DFT results

Compound, Symmetry, System, Method, Result, measured
NiAl2, P21/m, "(010) surface, 5.6 Å film", PBE, mean distance to the nearest neighbour 2.376 Å; distance between the film's outermost nuclei 4.274 Å; shortest distance between two atoms 2.340 Å, -
magnesium germanium nitride (MgGeN2), "P3m1, No. 156", -, RPBE, calculated smallest direct gap 0.185 eV, "MgGeN2 (Pna21): band gap = 4.28 eV (film, optical transmittance)"
TiW2, "C2/m, No. 12", "(1 1 0)-oriented surface, 7.8 Å thick film", r2SCAN+SOC, calculated band gap 0.00 eV, -
InGa3Sb4, "R3m, No. 160", "Te substituting for Sb (Te_{Sb}) (site 2 of 4), 1/16 substitution", PBE, lattice constant a 4.502 Å; lattice constant c 43.77 Å; mean distance from the doped site to its 4 nearest neighbours 2.830 Å; change in volume per atom 1.198 %, -